DFT results

Compound & Space group & Case & Method & Result & lab value \\
\hline
SrCa4Si2 (strontium calcium silicide) & Pnma & - & r2SCAN & E_form -0.33 eV per atom & - \\
SrGa4O7 & C2/c & - & r2SCAN & K0 102 GPa & - \\
Ge3MoN3 & P-1 & spin-restricted & r2SCAN & E_form -0.19 eV per atom & - \\
In3As5F12 & P6_3mc & start: HSE06 & GW (G0W0 from HSE06) & calculated E_gap 4.05 eV & - \\
Rb2CuFeCl6 & Fm-3m & - & HSE06+D3 & calculated Eg (direct) 1.76 eV; ρ 3.58 g/cc; energy relative to the most stable decomposition products 29 meV atom⁻¹ & - \\
MgSc2S4 (magnesium scandium sulfide) & C2/m & - & HSE06 & calculated E_gap 1.91 eV & MgSc2S4 (Fd-3m): band gap 3.0 eV (powder, 300 K, optical) \\
YRhSe3 (yttrium rhodium selenide) & C2/m & spin-restricted & r2SCAN+rVV10 & calculated E_gap 0.50 eV & - \\
CaAgCoF6 & Pca21 & - & r2SCAN+U & volume per atom 12.9 Å^3/atom & - \\
Au6AlSi (gold aluminum silicide) & P2/c & - & r2SCAN & ρ 14.02 g/cc; energy relative to the most stable decomposition products 49 meV atom⁻¹; energy of cohesion 3.69 eV per atom; D(EF) 0.28 per eV per atom & - \\
NaTl3Lu2Mn2Sc2S10 & P3m1 & - & r2SCAN & magnetic moment per atom 0.00 Bohr magnetons per atom & - \\
intermetallic Ba2AuBi(111) slab & Fm-3m & - & r2SCAN+rVV10 & ionization energy 2.90 eV & - \\
Li2C2O4·10H2O & P-1 & - & r2SCAN+rVV10 & volume per atom 7.8 Å^3/atom & - \\
LuCoC & P42/mmc & double counting: fixed, bands: pbesol, kelvin: 600 & PBEsol+DMFT at 600 K with a fixed double counting, paramagnetic & energy gap from paramagnetic DMFT 0.0 eV; DMFT mass enhancement 2.17; coefficient of the T-linear electronic heat capacity per formula unit in DMFT 15.1 mJ/(mol K²); max. long-lived local moment mz (DMFT, PM phase) 0.62 μ_B; largest instantaneous local magnetic moment along one axis from DMFT 1.54 μ_B & - \\
ScMgCCl & P63mc & - & r2SCAN & dominant Raman peak position (shifts > 50 cm⁻¹) 410 cm^-1; Raman scattering efficiency of the strongest peak above 50 cm⁻¹ 776.8 10⁻⁹ per cm and steradian; combined scattering efficiency of all Raman peaks above 50 cm⁻¹ (longitudinal optical phonons omitted) 1815.9 10⁻⁹ per cm and steradian; fraction of the total integrated Raman intensity in the strongest peak 43 %; frequency of the highest optical mode at q = 0 neglecting LO–TO splitting 596 cm^-1 & - \\
Mo2Si2O7 & C2/m & - & r2SCAN+U & shear modulus 73 GPa; Young's modulus 194 GPa & - \\
Bi2NiTcO6 (bismuth nickel technetium oxide) & R3 & - & r2SCAN+rVV10 & energy gain of the lowest magnetic state found (collinear or noncollinear) over the trial's own order 0.0 meV per magnetic atom; noncollinear stabilization energy with the crystal structure held fixed 0.0 meV per magnetic atom; energy gain of noncollinear order over the lowest collinear state 0.0 meV per magnetic atom; noncoplanar energy gain ΔE vs. the lowest collinear or coplanar spin arrangement 0.0 meV per magnetic atom; EFM − E_min (minimum over collinear and non-collinear orders) 69 meV per magnetic atom; magnetisation μ₀M with spins free to rotate 0.09 T & - \\
Ti2Mo2C3 (titanium molybdenum carbide) & C2/m & - & r2SCAN & shear modulus 157 GPa; Young's modulus 385 GPa & - \\
ZrOSe & P4/nmm & - & AFQMC on cohesion (with the RPA's size correction) & auxiliary-field QMC cohesive energy E_coh 6.45 eV per atom; correlation share of E_coh 35 % & - \\
CaSc2Rh3 & P4/mmm & - & r2SCAN & magnetic moment per atom 0.00 Bohr magnetons per atom & - \\
K5Hf3Ti4Te14 (potassium hafnium titanium telluride) & P-3m1 & double counting: fixed, bands: r2scan, kelvin: 600 & r2SCAN+DMFT at 600 K with a fixed double counting & proportion of states on the magnetic ions at the poorer edge of the DMFT band gap, defined as 0 if the gap is absent or set by a broad band 0.00 % & - \\
GeReO4 & C2/m & - & HSE06 & calculated Eg (direct) 2.49 eV & - \\
Fe12CsSi16O48 & P2 & - & r2SCAN+U+rVV10 & volume per atom 12.8 Å^3/atom & - \\
Fe3CoAgCa3O12(10-11) slab & R3 & - & r2SCAN & γ_surf 1.01 J m⁻² & - \\
RbNbO3 (rubidium niobium oxide) & P6_3/mmc & - & r2SCAN & ρ 5.05 g/cc; energy of cohesion 5.78 eV per atom & - \\
Zn3Sn3P4 (zinc tin phosphide) & P1 & - & r2SCAN+rVV10 & magnetic moment per atom 0.00 Bohr magnetons per atom & - \\
CoAl3O6 & R3 & - & r2SCAN & magnetic moment per atom 0.00 Bohr magnetons per atom & - \\
intermetallic Hf4Mn3Zn6 & R-3m & - & r2SCAN & ρ 10.05 g/cc; energy of cohesion 3.59 eV per atom; D(EF) 0.478 per eV per atom & - \\
Sc2Fe2Ba3Ge2O5 & I4/mmm & - & r2SCAN & magnetic moment per atom 0.00 Bohr magnetons per atom & - \\
GaMo3O6 (gallium molybdenum oxide) & R-3m & - & r2SCAN & ρ 5.84 g/cc; energy relative to the most stable decomposition products 267 meV atom⁻¹; energy of cohesion 5.36 eV per atom; D(EF) 0.27 per eV per atom & - \\
NdRu2O5 (neodymium ruthenium oxide) & C2/c & - & r2SCAN & volume per atom 11.3 Å^3/atom & - \\
KNaW2O6 & P4/mmm & - & r2SCAN & calculated E_gap 0.00 eV & - \\
intermetallic Na2SrSn & Pmmn & - & r2SCAN & calculated Eg (direct) 0.33 eV & - \\